Crystal; Space group; Functional; Result; experimental value
SrCu2Si; P63/mmc; r2SCAN meta-GGA; compression modulus 71 GPa; -
orthorhombic BNi₂; Pnma, No. 62; r2SCAN meta-GGA; V/N 8.7 Å3/atom; BNi2 (I4/mcm): volume = 8.82 Å³/atom (diffraction)
tetragonal La₅PtSe₄; I4/mmm, No. 139; r2SCAN+rVV10; "elastic constant C11 115 GPa; elastic constant C12 75.7 GPa; elastic constant C13 35.1 GPa; elastic constant C33 158 GPa; elastic constant C44 22.3 GPa; elastic constant C66 72.7 GPa"; -
trigonal Ba₂H₆LiTc; P3̄m1, No. 164; r2SCAN meta-GGA; "electron density-of-states effective mass 2.6 m_0; effective DOS Nc (T = 300 K) 1.1e+20 per cm³; energy separation to the next conduction band 0.24 eV; effective mass of a hole (m*h) 8.1 m_0; valence-band density-of-states effective mass 23 m_0; NV (300 K) 2.7e+21 per cm³"; -
monoclinic CuMgO₁₂P₄; C2/c, No. 15; r2SCAN meta-GGA; "electron density-of-states effective mass 17 m_0; effective DOS Nc (T = 300 K) 1.7e+21 per cm³; splitting between the lowest CB and the next like-spin CB 0.00 eV; energy distance to the bottom of the conduction band of opposite spin 3.76 eV; effective mass of a hole (m*h) 9.3 m_0; valence-band density-of-states effective mass 5.7 m_0"; -
tetragonal BaCoPr₂S₅; I4/mcm, No. 140; r2SCAN meta-GGA; "Néel temperature TN with the 4f magnetic moments neglected 42 K; TMF (4f moments excluded) 58 K; paramagnetic Curie temperature θp with 4f moments omitted -58 K; spin-wave bandwidth 9.9 meV; largest spin-wave velocity 6.4 km/s; spin-wave velocity along the slowest direction 4.6 km/s"; -
hexagonal AgCsK₄P₂; P6₃/mmc, No. 194; r2SCAN+rVV10; "electron effective mass in the ab plane 0.32 m_0; c-axis electron effective mass 0.20 m_0"; -
orthorhombic CoY; Pnma, No. 62; r2SCAN meta-GGA; "free-carrier plasma frequency 1.74 eV; Fermi-surface rms average of vF 2.06 ×10⁵ m/s; electrical resistivity times electron MFP 36.9 ×10⁻¹⁶ Ω m²; ωp,min 1.38 eV; largest intraband plasma frequency 2.10 eV; resistivity–mean free path product along the best axis 27.8 ×10⁻¹⁶ Ω m²"; -
Na2NpCl5; Cmcm; r2SCAN+rVV10; "nearest-neighbour Np–Cl distance 2.67 Å; nearest-neighbour Na–Cl distance 2.71 Å"; -
orthorhombic AlHf₂Rh₅; Pbam, No. 55; r2SCAN meta-GGA; "average Bader charge of Hf 1.76 e; average Bader charge of Rh -1.08 e; average Bader charge of Al 1.86 e"; -
tetragonal ordered Hf₀.₅Zr₀.₅Rh₂Zn; P4/mmm, No. 123; r2SCAN meta-GGA; "λ_dip (reflectance) 530 nm; reflectance at the dip 32 %"; -
cubic Ag₃Ca₁₀Sr; Fm3̄m, No. 225; r2SCAN meta-GGA; density of states at the Fermi level 0.84 per eV per atom; -